{"compound": "(11-20)-oriented GaAl₂As₂P surface", "space_group": "P3m1", "system": "5.9 Å film", "method": "PBEsol", "ionization potential (IP) [eV]": 5.37}
{"compound": "Hf₂Zr₂C₃", "space_group": "R3m", "system": "neutral missing hafnium atom (v_Hf) (site 1 of 2), 28-atom cell", "method": "WC", "D(E) averaged from about 0.4 eV below to about 0.4 eV above E_F [states/eV per atom]": 0.519}
{"compound": "(100)-oriented Pd₂PtCo₃O₆ surface", "space_group": "C2/m", "system": "9.8 Å film", "method": "PBE", "vacuum work function [eV]": 4.64}
{"compound": "Zr₅C₂N₃", "space_group": "R-3m", "method": "PBEsol", "cell parameter a [Å]": 3.257, "cell length c [Å]": 39.85}
{"compound": "TaNbV2O10", "space_group": "Pm", "method": "r2SCAN", "formation energy from the elements [eV/atom]": -2.66}
{"compound": "wurtzite InSb", "space_group": "P63mc", "system": "(11-20) surface, 4.6 Å film", "method": "PBEsol", "calculated minimum vertical band gap [eV]": 1.316, "measured": "bulk InSb (cubic, F-43m): band gap = 0.18 eV (300 K)"}
{"compound": "(11-20)-oriented ordered CdSe₀.₅Te₀.₅ surface", "space_group": "P3m1", "system": "4.4 Å film", "method": "PBEsol", "mean NN distance [Å]": 2.614, "z_max − z_min of the slab's atomic positions [Å]": 2.981, "separation of the closest pair of atoms [Å]": 2.566}
{"compound": "LuLaTe6", "space_group": "Amm2", "method": "PBE+D3(BJ)", "average volume per atom [Å³/atom]": 29.7}
{"compound": "VPBr", "space_group": "P6₃mc", "system": "2D sheet, 2 layers", "method": "PBE+D3(BJ)", "energy of cleavage [J m-2]": 0.71}
{"compound": "zinc-blende GaP", "space_group": "F-43m", "system": "(110) surface, 9.6 Å film", "method": "revPBE", "electron affinity χ [eV]": 4.18, "measured": "electron affinity = 3.74 eV ((110) face, photoemission ionisation energy less the band gap)"}
{"compound": "ordered Ga₀.₅Al₀.₅As₀.₅P₀.₅", "space_group": "I2₁2₁2₁", "method": "LDA", "Θ_D (elastic) [K]": 408.0}
{"compound": "CoFe", "space_group": "Cmmm", "method": "PBE", "cell parameter a [Å]": 2.835, "b-axis lattice constant [Å]": 4.053, "cell length c [Å]": 4.012, "density ρ [g/cm^3]": 8.266, "mean NN distance [Å]": 2.457, "separation of the closest pair of atoms [Å]": 2.457, "measured": "CoFe (wairauite, Pm-3m): density = 8.23 g/cm³ (calculated from X-ray cell)"}
{"compound": "RbKSn₂O₃", "space_group": "R-3m", "method": "PBEsol", "electron effective mass [m_e]": 0.31}
{"compound": "ordered Hf₀.₂Zr₀.₈N", "space_group": "I4/m", "method": "PET-OMat-S (machine-learned potential)", "formation energy from the elements [eV/atom]": -1.82}
{"compound": "ordered Na₀.₇₅Li₀.₂₅H", "space_group": "Pm-3m", "method": "PBE", "density ρ [g/cm^3]": 1.301, "mean NN distance [Å]": 2.336, "cell parameter a [Å]": 4.673, "mean separation ⟨d⟩ between sodium and its 6 closest neighbors [Å]": 2.336, "mean separation ⟨d⟩ between lithium and its 6 closest neighbors [Å]": 2.336}
{"compound": "NiPt", "space_group": "R-3m", "system": "(11-20) surface, 6.7 Å film", "method": "LDA", "D(E) averaged from about 0.2 eV below to about 0.2 eV above E_F [states/eV per atom]": 1.778, "spin polarization near E_F [%]": -44.84, "maximum local spin moment [μB]": 0.767}
{"compound": "Zr3WCo2Si3", "space_group": "Amm2", "method": "PW91", "average volume per atom [Å³/atom]": 15.6}
{"compound": "Zr2AlN", "space_group": "P63/mmc", "system": "O substituting for N, 12.5% O", "method": "LDA", "D(E) averaged from about 0.4 eV below to about 0.4 eV above E_F [states/eV per atom]": 0.397}
{"compound": "ordered Mg₀.₇₅Cd₀.₂₅", "system": "slab cut parallel to the (10-11) plane, about 7 Å thick, with Ag for the outermost Cd", "method": "PBEsol", "remark": "doubtful: the k-mesh, or the interpolation on it, may be too coarse", "D(E) averaged from about 0.2 eV below to about 0.2 eV above E_F [states/eV per atom]": 0.496}
{"compound": "HfSi2N4", "space_group": "P21/m", "method": "PBEsol", "density ρ [g/cm^3]": 5.590, "mean NN distance [Å]": 1.786, "cell parameter a [Å]": 7.861, "b-axis lattice constant [Å]": 3.060, "cell length c [Å]": 7.918, "cell angle beta (conventional cell) [deg]": 114.9}
{"compound": "FeNbO4", "space_group": "F222", "system": "Co substituting for Fe, 1 in 6", "method": "PBE+U", "net spin magnetic moment per cell [μB]": 1, "maximum local spin moment [μB]": 4.130}
{"compound": "(111)-oriented Cu3Au-type VPt₃ surface", "system": "4.5 Å film", "method": "PBEsol", "D(E) averaged from about 0.2 eV below to about 0.2 eV above E_F [states/eV per atom]": 0.994, "spin polarization near E_F [%]": 11.36, "maximum local spin moment [μB]": 0.140}
{"compound": "ZrV₂H₄", "space_group": "I4₁/a", "method": "optB86b-vdW", "calculated E_gap [eV]": 0.00}
{"compound": "MgZnO2", "space_group": "C2/m", "system": "(010) surface, 4.5 Å film", "method": "PW91", "electron affinity χ [eV]": 3.85}
{"compound": "ordered Ge₀.₂₅Si₀.₇₅", "space_group": "Cm", "method": "GFN1-xTB (tight binding)", "bulk modulus K [GPa]": 81}
{"compound": "ordered Hf₀.₂₅Zr₀.₂₅Ti₀.₅Se₂", "space_group": "P2/m", "method": "PBE+D3(BJ)", "mean interlayer spacing ⟨d⟩ [Å]": 5.933}
{"compound": "Cu₂ZnSnSe₄", "space_group": "I-42m", "system": "substitutional vanadium impurity at the tin site, 1 in 4", "method": "PBE", "net spin magnetic moment per cell [μB]": 0.928, "maximum local spin moment [μB]": 1.247}
{"compound": "CdFe3O4", "space_group": "Fmmm", "method": "PET-OMat-S (machine-learned potential)", "remark": "not the ground state", "maximum zone-centre vibrational frequency of the computational cell [cm^-1]": 596.2, "ΔE_mix vs. P42/mmc FeO and P42/mmc CdO [meV atom⁻¹]": -11.08}
{"compound": "TiPtS₄", "space_group": "P-3m1", "system": "substitutional indium impurity at the titanium site (In_Ti), 1 in 4", "method": "PBE+D3(BJ)", "cell parameter a [Å]": 3.539, "cell length c [Å]": 10.13, "average of the 6 shortest interatomic distances from the doping site [Å]": 2.585, "ΔV/V (per-atom volumes) [%]": 0.637}
{"compound": "(110)-oriented CoNi₂Al₃ surface", "space_group": "P4/mmm", "system": "6.0 Å film", "method": "PBEsol", "vacuum work function [eV]": 4.84}
{"compound": "(010)-oriented Sr₂CuO₃ surface", "space_group": "Immm", "system": "5.9 Å film", "method": "PBE", "remark": "doubtful: it includes the strain energy of another functional's geometry", "γ_surf [J m-2]": 1.03}
{"compound": "CoCr₂O₄ spinel", "system": "neutral missing cobalt atom (v_Co), 28-atom cell, from the pure elements", "method": "revTPSS", "remark": "doubtful: it includes the strain energy of another functional's geometry", "defect formation enthalpy ΔH_f [eV]": 1.46}